Calculated properties

AgCuThTe3 in Cmcm was studied in DFT-HSE06, where its theoretical E_gap equals 0.68 eV.
Within r²SCAN+D4, alpha-glycine (C2H5O2N) is found to have a magnetic moment of 0.00 μB per atom.
Within r²SCAN+rVV10, Hg(CN)2 in I-42d is found to have a volume per atom of 19.6 A^3/atom. Measurements on it find a volume of 20.64 Å³/atom (diffraction).
MnFeO3 in P-1 was studied in r²SCAN+U, where its highest magnetic moment on any atom equals 3.88 μB, its net magnetization equals 0.23 T and its magnetic energy difference ΔE = E_other − E_FM (lowest-energy other order) equals -147 meV per magnetic atom.
Cs2LiSbS4 in I-42m was studied in r²SCAN+rVV10, where its ΔE_f equals -1.04 eV per atom.
Tl4SnTe3 in I4/mcm was studied in DFT-HSE06, where its theoretical direct band gap equals 0.23 eV.
Ge2TeSe in R3m was studied in derived from G0W0 from r²SCAN, where its theoretical G0W0 band gap equals 0.55 eV.
Within r²SCAN+rVV10, Rb2Se3 in Cmc21 is found to have a theoretical Kane energy E_P of the lowest direct interband transition of 0.23 eV.